Computed values

* HfZr3 (P63/mmc), (0001) surface, 10.2 Å film: PW91 (remark: doubtful: it includes the strain energy of another functional's geometry) surface energy 1.6 J m⁻²
* C49 titanium disilicide: PBEsol density of states within about 0.2 eV of the Fermi energy 0.273 states/eV per atom
* ordered In$_{0.25}$Ga$_{0.75}$Se (Cm, no. 8): PBE+D3(BJ) length of lattice vector a 16.27 Å, b 3.838 Å, lattice parameter c 6.656 Å, ρ 5.165 g/cm³, ⟨d$_{NN}$⟩ 2.497 Å, angle between the a and c axes of the conventional cell 97.99 deg
* Pb2TeS (P4/mmm): MACE-MPA-0 (machine-learned potential) cell volume per atom 32 Å³ per atom
* alpha-germanium(II) telluride(11$\bar{2}$0) surface, 10.4 Å film: HSE06 ionization energy 4.9 eV
* 2H-WS2 (P63/mmc), sheet, 1 layer: vdW-DF2 ionization energy 6.0 eV [experiment: WS2 (R3m): ionisation energy 5.74 eV (film, 1 layer)]
* NbW$_{2}$Mo$_{3}$ (Cmm2, no. 35): PET-OMat-S (machine-learned potential) formation energy 0.0 eV/atom
* HfZrTi2O8 (Pm): PBE average distance from Zr to its 7 nearest neighbors 2.171 Å, average distance from Hf to its 7 nearest neighbors 2.162 Å
* Pt$_{2}$Al$_{3}$ (P$\bar{3}$m1, no. 164), neutral interstitial O, under -0.8% of biaxial strain in the (0001) plane, 30-atom cell: PBEsol density of states within about 0.4 eV of the Fermi energy 0.207 states/eV per atom
* InGaAlAs$_{3}$ (Pm, no. 6): PET-OMat-S (machine-learned potential) cell volume per atom 26 Å³ per atom
* Sn4As3P (Pm-3m), Te substituting for P, 1 in 4: PBE density of states within about 0.4 eV of the Fermi energy 0.380 states/eV per atom
* In3GaN4 (Cm), Cd substituting for Ga, under +1.2% of biaxial strain in the (001) plane ({10-11} on the underlying hexagonal axes), 1 in 4: PBE substitutional energy 2.7 eV